DFT results

At the RPBE level, geikielite (magnesium metatitanate) (R-3) shows an E_f of -2.78 eV/atom. In experiments on it, the formation enthalpy is -1570 kJ/mol (298 K, Kubaschewski's thermochemical tables). According to SCAN, pyrophanite (MnTiO3) (R-3) (remark: without LO-TO splitting) has a highest optical phonon frequency at Γ of 668 cm⁻¹. Experiment gives it a highest zone-centre phonon of 684 cm⁻¹ (ilmenite, ceramic, 300 K, Raman spectroscopy). According to r2SCANh, rock-salt sodium bromide (lattice parameters and atomic positions from r2SCAN+rVV10) has a theoretical smallest direct band-gap energy E_g,dir of 5.70 eV. In experiments on it, the band gap is 7.1 eV. According to G₀W₀@PBE, niobium pentaiodide (P-1) (lattice parameters and atomic positions from r2SCAN+rVV10) has a theoretical E_g of 1.52 eV. Experiment gives NbI5 (phase not stated) a band gap of 1.0 eV. At the DFT-HSE06 level, half-Heusler GdPdBi shows a bulk modulus B_0 of 84 GPa. According to HSEsol, Ba₃Ta₂Se₉ (P2₁/c) has an E_f of -1.47 eV/atom. According to MS2, CaCu5-type lanthanum pentanickel has an E_f of -0.21 eV/atom. As measured, LaNi5 (P6/mmm) has a formation enthalpy of -161.4 kJ/mol, or -0.2788 eV/atom (298 K, Al solution calorimetry). According to DFT-PBEsol, α-SnS (Pnma) has a P-wave velocity of 3.66 km/s, a transverse sound speed c_T of 2.14 km/s and a Debye temperature θ_D of 242 K. In the lab, it shows a longitudinal speed of sound of 3715 m/s (ultrasonic pulse echo), a transverse speed of sound of 1701 m/s (ultrasonic pulse echo) and a Debye temperature of 300 K (orthorhombic layer, calorimetric, three-dimensional Debye fit over narrow temperature range). According to DFT-HSE06, K3GdF6 (P21/c) has an E_f of -3.41 eV/atom. At the DFT-r2SCAN level, rock-salt sodium fluoride shows a P-wave velocity of 5.95 km/s, a transverse sound speed c_T of 3.51 km/s and a Debye temperature θ_D of 502 K. In the lab, it shows a longitudinal speed of sound of 5.67 km/s (298 K), a transverse speed of sound of 3.323 km/s (NaCl structure, polycrystal, derived from elastic constants and density, VRH average) and a Debye temperature of 492 K (from elastic constants at 4.2 K). According to an optimally tuned hybrid with spin-orbit coupling, La₃CuGeSe₇ (P6₃) (lattice parameters and atomic positions from r2SCAN+rVV10) has a theoretical E_g of 2.32 eV. In the lab, it shows a band gap of 2.0 eV (hexagonal, approximate value). According to vdW-DF3-opt2, rhombohedral tetracesium lead hexabromide (remark: without LO-TO splitting) has a highest optical phonon frequency at Γ of 122 cm⁻¹. Experimentally, Cs4PbBr6 (R-3c) has a highest zone-centre phonon of 126 cm⁻¹ (film, Raman spectroscopy).